First-principles data

CsMnI3 [P63/mmc], +2% equibiaxial strain in (0001) | DFT (PBEsol) | net spin moment 0.0 μ_B/atom
NaVW2O8 [P2/c] | PBE+U | net spin moment 0.0 μ_B/atom
Ni2PBr [P-6m2], lattice parameters set to Cu2PBr values | rev-vdW-DF2 | net spin moment 0.2 μ_B/atom
Mn6ZnSnC2 [P4/mmm], uniaxially strained by +3.6% along [100] | PW91 | net spin moment 0.9 μ_B/atom; vs experiment: unstrained MnSn0.166667Zn0.166667C0.333333 (alloy, Pm-3m): saturation moment per atom = 0.192 μB (1.8 K, isothermal magnetization M(H))
MnCd2S3 [I-4m2] | DFT (PBEsol) | net spin moment 0.0 μ_B/atom
NiO [R-3m], +3% equibiaxial strain in (0001) | DFT (PBEsol) | net spin moment 0.0 μ_B/atom
Ba2CoVO6 [Pmm2] | DFT (PBE) | net spin moment 0.3 μ_B/atom
CdCl2-type CoCl2 [R-3m], +0.8% uniaxial strain along [11-20] | vdW-DF-C09 | net spin moment 1.0 μ_B/atom
MnPC [Pmm2], lattice parameters set to RePC values | revTPSS | net spin moment 1.2 μ_B/atom
Cs2K2Fe3O6 [C2/m] | DFT (r2SCAN) | net spin moment 0.0 μ_B/atom
WReS3Se [P3m1] | DFT-LDA | net spin moment 0.1 μ_B/atom
Ni4Ta2O9 [P-3c1] | PBE+U | net spin moment 0.0 μ_B/atom
NaMn7O7F [P3m1], uniaxially strained by -1.6% along [0001] | DFT (PBEsol) (remark: not the ground state) | net spin moment 2.2 μ_B/atom
Mg4MnO5 [R-3m], uniaxially strained by -1.6% along [0001] | DFT (PBE) | net spin moment 0.5 μ_B/atom
V2WMoS8 [P-6m2], +1.5% biaxial strain in the (0001) plane | rev-vdW-DF2 | net spin moment 0.1 μ_B/atom
Ni [Fm-3m] | DFT (r2SCAN) | net spin moment 0.7 μ_B/atom; vs experiment: saturation moment per atom = 0.6 μB (fcc)